Formula & Symmetry & System & Theory & Remark & Result & lab value \\
\hline
amorphous InGaO_x (In/Ga = 3/1) & - & In atom (bonded to 6 O; 2.74 Å from the defect) at interstitial H (charge +1; as a hydroxyl; nearest metals Ga at 2.2 Å, In at 2.6 Å, In at 2.6 Å, In at 2.7 Å and In at 2.7 Å) & DFT-r2SCAN & not checked against measurements; a learned potential made the glass; without the cell's charged background, about 0.2 eV higher per unit of positive charge; with the core hole its sign may differ & initial-state In 1s binding energy relative to the average for indium in the defect-free film 0.29 eV; initial-state ΔBE(In 1s) vs. the same atom without the defect 0.21 eV & - \\
amorphous InZnO_x (In/Zn = 1/3) & - & Zn atom (bonded to 4 O; 3.09 Å from the defect) at an O vacancy with one H 4.1 Å away (charge -1; as H on metal; the missing O was bonded to 1 In and 3 Zn; the metals nearest to the vacant site are In at 1.4 Å, Zn at 1.8 Å, Zn at 2.1 Å, Zn at 2.7 Å and Zn at 3.3 Å) & DFT-r2SCAN & such values missed their lab check; a learned potential made the glass; it may ionize in a larger cell; metals trap two of the electrons, and in HSE06 such forms are almost never as stable as charge +1 & C_Q(⁶⁷Zn) -25.6 MHz; η (EFG) 0.68 & - \\
monoclinic ZrO2 & P21/c & Cl on O's site next to Y on Zr's site, charge -1, spin 1/2, on the O site with 3 Zr at a mean 2.09 Å, about C1 symmetry, nucleus: Zr with 7 O at 2.06 to 2.29 Å, 5.56 Å from the atom with the most spin & DD-PBE0 on HSE06 geometries & hardly checked against measurements for such a metal; much of the isotropic part may be the PAW potential's error; the isotropic part is numerically unsure by about 3 MHz; the orbital term is left out, and may be large; the isotropic part lacks core polarization & a$_{iso}$(⁹¹Zr) -5.30 MHz & - \\
amorphous HfO2 between Ti3AlC(001) electrodes & - & Al atom (bonded to 8 Ti at 2.69 to 3.12 Å, 1 Hf at 2.79 Å and 1 La at 3.18 Å; bonded to the added La; in the electrode's outer plane) at La on Hf's site (2.7 Å into the amorphous HfO2 from the electrode's outer plane) in a stack & LAK ΔSCF on r²SCAN geometries & atoms' shifts narrowly missed their lab check; one small model of the interface; the stack's own moments are left out; the frozen core made Al's shifts 12% off in test molecules & Al 2p core-level shift relative to the same atom in the defect-free structure -0.07 eV & - \\
gaseous CO(OH)2 & - & name: carbonic acid & binary-encounter-Bethe (BEB) theory on G0W0 levels//ωB97X-D3(BJ) & not checked against measurements & total electron impact ionisation cross-section at 100 eV 6.84 Å²; total electron impact ionisation cross-section at 200 eV 5.97 Å²; total electron impact ionisation cross-section at 500 eV 3.78 Å²; total electron impact ionisation cross-section at 1000 eV 2.36 Å² & - \\
monoclinic hafnium oxide & #14 & missing O atom adjacent to a substitutional Ti impurity at the Hf site, on the O site with 3 Hf neighbours at a mean 2.08 Å, net spin 0 μB at charge +2 and 1 μB at charge +1 & DFT-r2SCAN & the host also self-traps holes; such values missed their lab check & PL FWHM (0 K, hole capture, initial charge +1) 0.51 eV & - \\
cubic zinc sulfide & - & substitutional Cl impurity at the S site adjacent to a substitutional Ag impurity at the Zn site, in its lowest form at each charge & DD-r²SCAN & not checked against measurements & Ω$_{rel}$ at q = 0 12.2 Å^3; rate of change of formation energy with (001) in-plane biaxial tensile strain at charge 0 -49 meV/%; strain derivative of the defect formation energy for uniaxial stress along [110] (tensile strain positive), charge state 0, minimum over defect orientations -30 meV/%; dE_f/dε for uniaxial stress ∥ [110] (ε > 0 in tension, q = 0, max. over orientations) -20 meV/% & - \\
an In dangling bond (backed by two P and one O) with added F near the interface of Al2O3 on In-terminated InP(001) & - & 0.4 Å into the InP from interface 1, the upper cation-terminated (001) face of InP against Al2O3 & DFT-r2SCAN & one site in one model; includes a wider rearrangement of the stack; the site was built around H, so may be tight; a lower structure may be missing; the passivant also bonds to other atoms; not checked against measurements & energy gain upon attaching an isolated fluorine atom with the electron chemical potential at the VBM of InP 4.32 eV; E$_b$ vs. free F atom (E$_F$ = E$_v$ + E$_g$/2 in InP, > 0 if bound) 4.83 eV & - \\
individual Au atom on the (211) surface of W & - & - & transition-state theory on RPBE with PBEsol's prefactor & the same calculation in r2SCAN+rVV10 missed its lab check on barriers & hop frequency per pathway in the easiest direction at 25 °C 3.4e+07 s⁻¹; hop frequency per pathway in the easiest direction at 100 °C 2.5e+08 s⁻¹; hop frequency per pathway in the easiest direction at 250 °C 2.4e+09 s⁻¹; hop frequency per pathway in the easiest direction at 400 °C 8.3e+09 s⁻¹ & - \\
180° DW on (10$\bar{1}$0) in wurtzite-type Al$_{0.667}$Ca$_{0.167}$Hf$_{0.167}$N & - & the zigzag inversion boundary IDB*, one random arrangement of 216 sites & HSE06 on r²SCAN+rVV10 geometries & not checked against measurements & domain wall energy 133 mJ/m²; mean DW migration barrier, planar wall, per step 373 mJ/m² & - \\
BP (space group F-43m) doped with 6.7×10²⁰ cm⁻³ C occupying 1.56% of the P sublattice & - & periodic array of neutral dopants, at the undoped r2SCAN lattice, no spin-orbit coupling & TASK on r²SCAN geometries & not checked against measurements & M$_{rms}$·V$_{cell}$ for dopant scattering of holes (q = 0.60 Å⁻¹, states 0.33 eV from E$_v$) 15 eV Å³ & - \\
the gas-phase oxidative addition Ru(C6H6) + SiHCl3 → RuH(SiCl3)(C6H6) & - & - & ωB97X-D3(BJ) & an atom bridges the metal and another atom in the product & d(Si–H) of the broken bond in the product 2.26 Å; MBO of the broken Si–H bond in the product 0.15; length of the newly formed Ru–Si bond in the product 2.21 Å; Mayer bond order of the new Ru-Si bond in the product 1.00; length of the newly formed Ru–H bond in the product 1.60 Å; Mayer bond order of the new Ru-H bond in the product 0.78 & - \\
amorphous InGaZnO$_4$ network & - & reaction Zn-O + H2S → Zn-SH + H-O of one molecule with one Zn-O bond, at one 2.06 Å bond picked as typical, with the attacked Zn bonded to 5 O, and the leaving O to 1 Ga, 1 Zn and 2 In at angles of 95°, 104° and 125° to the bond, before the molecule comes & r²SCAN+rVV10 & a learned potential made the glass & partial charge of the attacked zinc from Bader analysis 1.34 e; Bader charge on the leaving O atom -1.28 e & - \\
the aqueous cleavage of the Si-O bond of Si(OH)2-O in the ring Si(OH)2O(SiH2O)4 (a cluster model of SiO2) by HF with HCl & - & 3 further explicit waters, etchant at 1 mol/L, its parts already together, an alternative to the lowest path found, associative path & r²SCAN-D4/SMD//B3LYP-D4 & this method missed its lab check & maximum Gibbs energy rise from the reactants or any minimum to a later transition state at 25 °C 56.0 kJ/mol & - \\
ruthenium monosilicide & #221 & Li diffusing by the vacancy mechanism, on Ru's site, paired with a vacancy of Ru & PBEsol on r²SCAN geometries & the same calculation in r2SCAN missed its lab check; an upper bound; sensitive to the numerical settings & E$_a$ for diffusion at constant c$_v$ 3.72 eV & - \\
initially bare Ru(10-10), after adsorbing 4.4 Cl per nm² & - & 0.92 nm² cell & r²SCAN+rVV10 & from a provisional projection; its electronic state is in doubt; r2SCAN+rVV10's magnetism here may be an artefact & ICOHP(Cl-Ru), mean for added Cl bonded to 2 Ru -2.53 eV; mean BO(Cl–Ru) by ICOBI, added Cl bonded to 2 Ru 0.37 & - \\
amorphous 2:3:1 indium-gallium-zinc oxide & - & O atom (of a hydroxyl; neighbours Ga at 1.86 Å (which has 4 O), In at 2.11 Å (6 O); H at 1.023 Å; 1.02 Å from the defect) at interstitial H (charge +1; as a hydroxyl; nearest metals Ga at 2.3 Å, In at 2.6 Å, In at 2.7 Å, In at 2.9 Å and In at 2.9 Å) & LAK ΔSCF on r²SCAN geometries & a learned potential made the glass; without the cell's charged background, about 0.2 eV higher per unit of positive charge & E$_B$(O 1s) − ⟨E$_B$(O 1s, defect-free film)⟩ 1.00 eV & - \\
SiH$_2$(CH$_3$)$_2$ + BH$_3$ → SiH$_3$CH$_3$ + BH$_2$CH$_3$ (gas-phase ligand exchange) & - & - & ωB97M-V//ωB97X-D3(BJ) & not checked against measurements & enthalpy change of the reaction at 298 K -12.8 kJ/mol; Gibbs free energy of reaction at 100 °C and 1 bar -19.5 kJ/mol; Gibbs free energy of reaction at 200 °C and 1 bar -21.2 kJ/mol; Gibbs free energy of reaction at 300 °C and 1 bar -22.8 kJ/mol; Gibbs free energy of reaction at 400 °C and 1 bar -24.4 kJ/mol & - \\
bare, unpassivated (100) TiN & - & adsorbed product of the step InMe2* → InMe* + Me* (earlier: InMe3 dissociates at its bond to Me), coverage 0.86 per nm² & r²SCAN on r²SCAN+rVV10 geometries & the program warned about the relaxation's electronic state; the product may have lower forms & Φ_(surface+adsorbate) 3.46 eV & - \\
reactant complex of the gas-phase abstraction SiH(N(CH3)2)3 + OH → SiH(N(CH2)(CH3))(N(CH3)2)2 + H2O & - & doublet & ωB97X-D3(BJ) & - & entropy with respect to the infinitely separated reactants (298 K, 1 bar) -131.7 J/(mol K); length of the additional N-O bond between the two reactants 2.21 Å; Mayer bond order of the extra nitrogen–oxygen bond connecting the two reactant fragments 0.31; net charge of the first reactant fragment from Hirshfeld population analysis 0.16 e; integrated spin density on the atoms of reactant 1 0.31 & - \\
ordered In$_{0.25}$Al$_{0.75}$As & #215 & substitutional P impurity at the Al site, an ordered alloy, in the growth that favours it most, with chemical potentials relative to the elements of -0.24 eV for P and -1.25 eV for Al & r²SCAN with HSE06 band edges & not checked against measurements & defect formation energy ΔH$_D$,q (q = +2, E$_F$ = E$_V$) 0.36 eV; defect formation energy ΔH$_D$,q (q = +1, E$_F$ = E$_V$) 1.09 eV; defect formation energy ΔH$_D$,q (q = 0, E$_F$ = E$_V$) 2.21 eV; defect formation energy ΔH$_D$,q (q = -1, E$_F$ = E$_V$) 3.94 eV; defect formation energy ΔH$_D$,q (q = -2, E$_F$ = E$_V$) 6.08 eV; defect formation enthalpy with the Fermi energy at midgap 2.17 eV & - \\
gaseous AlBr3(thf) & - & name: tribromo(tetrahydrofuran)aluminium & G0W0@ωB97X-D3(BJ)//ωB97X-D3(BJ) & not checked against measurements & binding energy of occupied level 8 counted down from the HOMO, degenerate levels counted once 13.5 eV; binding energy of occupied level 9 counted down from the HOMO, degenerate levels counted once 13.7 eV; binding energy of occupied level 10 counted down from the HOMO, degenerate levels counted once 14.0 eV; binding energy of occupied level 11 counted down from the HOMO, degenerate levels counted once 15.0 eV; binding energy of occupied level 12 counted down from the HOMO, degenerate levels counted once 15.8 eV; binding energy of occupied level 13 counted down from the HOMO, degenerate levels counted once 16.4 eV & - \\
clean (0001) face of Al$_2$O$_3$ in the alpha phase & - & F atom (bonded to S; F-S 1.60 Å) of intact adsorbed SF4, coverage 0.73 per nm² & r²SCAN ΔSCF on r²SCAN+rVV10 geometries & not checked against measurements; partly dissociated, with a bond stretched by over 18%; at best metastable, as a reacted form is lower & initial-state part of the F 1s shift (relative to F bonded to S in gaseous SF4, 1.56 Å from its heavy neighbour) -0.50 eV & - \\
indium phosphide & - & P-on-In antisite defect adjacent to a substitutional Mg impurity at the In site, charge 0, C1 symmetry, local vibrational mode: the 4th highest of 12 found about its light atoms & DFT-r2SCAN & further local modes may be missing; may lie within the host's longitudinal optical band & Δω$_{harm}$ (²⁴Mg → ²⁶Mg at the defect Mg) -2.4 cm⁻¹ & - \\
titanium disilicide & #63 & C49 structure, axes a < c < b & RPBE & - & unit-cell edge length a 3.567 Å; unit-cell edge length b 13.657 Å; c-axis length 3.597 Å & TiSi2 (Cmcm): a = 3.55, b = 13.49, c = 3.55 Å (film, X-ray diffraction, on the paper's own axes) \\
amorphous In-Ga-Zn oxide (In:Ga:Zn = 5:1:6) & - & O atom (bonded to 1 In and 2 Zn; 3.41 Å from the defect) at an O vacancy holding one H (charge +1; as H on metal; the missing O was bonded to 2 In and 2 Zn; nearest metals Zn at 2.0 Å, In at 2.1 Å, In at 2.1 Å, Ga at 3.7 Å and Ga at 3.7 Å) & HSE06 on r²SCAN geometries & such values missed their lab check; a learned potential made the glass; includes a lasting rearrangement of the glass & C_Q(¹⁷O) 3.25 MHz & - \\
[Fe(C$_2$H$_4$NO$_2$)$_3$] dissolved in water & - & distorted octahedral, sextet, ligand bound by 3 amine N and 3 carboxyl O; ligand, in any protonation state: glycinate & ωB97M-V/SMD//B3LYP-D4 with no outer waters & - & smallest Wiberg index between iron and a coordinated carboxyl oxygen 0.30; greatest Wiberg BO of any Fe–O(carboxy) bond 0.32; minimum ligand amine N–Fe bond order (Wiberg) 0.24; maximal Wiberg bond index from Fe to a ligand amine N atom 0.25 & - \\
HfO$_2$ (polar orthorhombic Pca2₁) doped with Gd on 6.25% of the cation sublattice and charge-balanced by vacancies on 1.56% of O sites & - & clamped to the polar phase's (111) plane at +3% biaxial strain, in its own lowest orientation, one quasi-random Hf30Gd2O63 cell & DFT-PBEsol & not checked against measurements & relative energy with respect to the ferroelectric Pca2_1 film 0.0 meV per formula unit & - \\
rhombohedral yttrium oxyfluoride & - & Ni interstitial defect & DD-RSH-CAM & a lower state may be missing; this method missed its lab check on levels & zero-phonon line (ZPL) for hole capture at q = +1 4.77 eV; lattice reorganization energy λ (h⁺ capture, initial q = +1) 1.29 eV; luminescence peak if a centre of charge +1 captures a hole radiatively 3.48 eV; PL FWHM (300 K, hole capture, initial charge +1) 0.72 eV & - \\
gallium nitride & - & missing N atom adjacent to a substitutional Mn impurity at the Ga site, charge +1, spin 2, about Cs symmetry, nucleus: Ga with 4 N at 1.94 to 1.98 Å, 3.25 Å from the atom with the most spin & PBEsol on HSE06 geometries & - & C$_Q$(⁶⁹Ga) 10.4 MHz; net unpaired spin inside the atomic Voronoi polyhedron 0.012 electrons & - \\
tetragonal germanium dioxide & - & substitutional Ir impurity at the Ge site, charge +1, spin 1, about D2h symmetry, nucleus: O with 3 Ge at 1.88 to 1.90 Å, 3.92 Å from the atom with the most spin, mean of 8 alike & PBEsol on HSE06 geometries & - & ¹⁷O isotropic hyperfine coupling constant -0.99 MHz; electron–nuclear dipolar coupling constant T for ¹⁷O (A∥ = A$_{iso}$ + 2T) -0.78 MHz; ¹⁷O C$_Q$ 7.74 MHz; net unpaired spin inside the atomic Voronoi polyhedron 0.008 electrons & - \\
amorphous 1:3:6 indium-gallium-zinc oxide & - & Zn atom (bonded to 4 O; 3.29 Å from the defect) at an O vacancy (charge +2; the missing O was bonded to 2 Ga and 1 Zn; nearest metals Ga at 1.6 Å, Ga at 2.0 Å, Zn at 2.4 Å, Ga at 3.3 Å and Zn at 3.3 Å) & HSE06 on r²SCAN geometries & such values missed their lab check; a learned potential made the glass; includes a lasting rearrangement of the glass & C_Q(⁶⁷Zn) 30.7 MHz & - \\